Simulation summary

crystal & space group & case & theory & remark & result & observed \\
\hline
Li2RhO2F & P-3m1 & - & PET-OMat-S (machine-learned potential) & - & lowest zone-centre optic mode frequency (negative when imaginary) 107.1 cm^-1 & - \\
Li₄IrO₄ & No. 12 & - & vdW-DF-C09 & not the ground state & magnetization M 0.33 Bohr magnetons per atom & - \\
VNi & No. 11 & - & OFR2 & - & density of states N(E) averaged over approximately EF ± 0.2 eV 1.212 states/eV per atom; mean magnitude of the group velocity on the Fermi surface 2.506 10⁵ m/s & - \\
ScHfN & P-6m2 & - & r2SCAN+D3(BJ)-ATM & - & formation energy -1.40 eV atom⁻¹ & - \\
Sc2O2S & P-3m1 & - & r2SCAN & - & formation energy -3.35 eV atom⁻¹ & Sc2O2S (hexagonal, P63/mmc): formation enthalpy -1828 kJ/mol (298 K) \\
Mg₂Ga₂S₅ & No. 164 & - & r2SCAN+rVV10 & doubtful: it includes the strain energy of another functional's geometry & formation energy -1.27 eV atom⁻¹ & - \\
Co₅Pd & No. 164 & - & HSE06 & - & computed energy gap 0.00 eV & - \\
SrFe₂SiP & No. 107 & - & HSE06 & - & lowest zone-centre optic mode frequency (negative when imaginary) 141.7 cm^-1 & - \\
HgB2C8N8 & P-3m1 & +1.5% biaxial strain in the (0001) plane & r2SCAN+D3(BJ) & without LO-TO splitting & highest-frequency Γ mode without LO–TO splitting 2333 cm^-1 & - \\
GaAlPBi & No. 115 & - & HSE06 & doubtful: it includes the strain energy of another functional's geometry & formation energy -0.21 eV atom⁻¹ & - \\
AgAl₂AsTe₂ & No. 119 & - & r2SCAN & doubtful & harmonic mean of the directional hole effective masses 0.317 mₑ & - \\
alpha-Li₂O & - & - & PBEsol0 & - & mean atomic volume 7.8 Å^3/atom & volume 8.22 Å³/atom (diffraction) \\
Zr2S3Se & P-3m1 & - & r2SCAN+D3(BJ) & - & average electron effective mass 0.52 mₑ & - \\
LiCu₂SbS₄ & No. 82 & - & PET-OMat-S (machine-learned potential) & - & lowest zone-centre optic mode frequency (negative when imaginary) 72.72 cm^-1 & - \\
La₂GeMoO₈ & No. 82 & +1.6% (001) biaxial strain & PBEsol & - & static dielectric constant ε0 17.8 & - \\
Ti3NbC2 & R-3m & - & PBEsol & - & density of states N(E) averaged over approximately EF ± 0.4 eV 0.673 states/eV per atom; VRH shear modulus G 53.67 GPa; polycrystalline Young's modulus (Hill) 145.1 GPa; C11 332.5 GPa; C12 103.5 GPa; C13 87.81 GPa & - \\